Simulation summary

compound; symmetry; case; observed; method; remark; result
MoHfN2; #123; -; -; GGA-PBEsol; -; atomic volume 10.6 Å^3/atom
PdIr; R-3m; -1.2% biaxial strain in the (0001) plane; -; r²SCAN; -; atomic volume 14.4 Å^3/atom
CoFe; P-6m2; -1% uniaxial strain along [0001]; unstrained CoFe (Pm-3m): volume = 11.66 Å³/atom (diffraction); GGA-PBEsol; doubtful; atomic volume 9.8 Å^3/atom
Ni2Fe3; #12; -; -; GGA-PBE; -; formation enthalpy 0.01 eV/atom